First-principles data

Formula	Space group	Functional	Result	observed
tetragonal InIr2Nb2Sb	I-42d	r²SCAN	density-of-states mass of conduction electrons 0.46 m0; effective density of states at the conduction band edge at 300 K 7.8e+18 per cm³; energy separation to the next conduction band 0.00 eV; hole effective mass mp* 0.39 m0; density of states effective mass of holes 0.69 m0; Nv at 300 K 1.4e+19 per cm³	-
orthorhombic Ba3Pt2Zn9	Immm	r²SCAN	shortest Pt–Zn bond length 2.53 angstrom; shortest Zn–Zn bond length 2.60 angstrom; shortest Ba–Zn bond length 3.31 angstrom	-
rhombohedral CsRhTe2	R-3m	r2SCAN+rVV10	me* in the ab plane 0.22 m0; me* along c 0.47 m0	-
orthorhombic Ga4Sr3Zn4	Immm	r²SCAN	unscreened free-carrier plasma energy ħω_p 4.67 eV; minimum principal-axis bare plasma energy ħω_p,min 3.83 eV; lowest plasmon energy ħω_pl 11.86 eV; plasmonic figure of merit −ε′/ε″ at 633 nm 0.44; solar-weighted absorptance of an optically thick sample 39 %; fraction of daylight transmitted by a 10-nm-thick film 37 %	-
tetragonal CuPd6Pt	P4/mmm	r²SCAN	width of the hyperbolic frequency range 0.00 eV; mean imaginary dielectric constant ε₂ due to interband transitions at wavelengths of 800 to 2500 nm 62	-
AuI3	P-1	r2SCAN + SOC	SOC-induced valence-band spin splitting 0.00 meV; spin-splitting parameter α of the valence band 0.00 eV Å; CB spin splitting 0.00 meV; conduction-band spin-splitting coefficient α 0.00 eV Å	-
SnP4O12	C2/c	r2SCAN shifted to the HSE06 gap	photon energy at which the direct absorption coefficient reaches 1 μm⁻¹ 6.23 eV; calculated energy difference ΔE (absorption onset minus band gap) 0.48 eV; photon energy at which the direct absorption coefficient reaches 10 μm⁻¹ 7.51 eV; linear absorption coefficient (direct transitions, 589 nm) 0.00 per μm; ideal PCE at 0.5 μm absorber thickness (direct transitions only) 0.0 %	-
monoclinic Li5Mg7	C2/m	r²SCAN	width of the hyperbolic frequency range 0.00 eV; mean imaginary dielectric constant ε₂ due to interband transitions at wavelengths of 800 to 2500 nm 16	-
orthorhombic AgAlTi	Cmcm	r²SCAN	average Bader volume of Ti 12.6 Å^3; average Bader volume of Ag 20.5 Å^3; average Bader volume of Al 15.9 Å^3	-
triclinic C7H10AgN3O3	P-1	r2SCAN+rVV10	mean atomic volume 8.9 Å3/atom	volume = 9.47 Å³/atom (298 K, diffraction)
Sr2AgPtO6	P21/c	r²SCAN	spontaneous magnetization 0.26 T; spin polarisation P(EF) -100 %	-
monoclinic BBr4Dy4I	C2/m	r2SCAN+rVV10	volume-normalized absorption cross section of a small nanosphere in water (400–700 nm) 12 μm²/μm³; volume-normalized absorption cross section of a small nanosphere in water (700–1350 nm) 9.2 μm²/μm³	-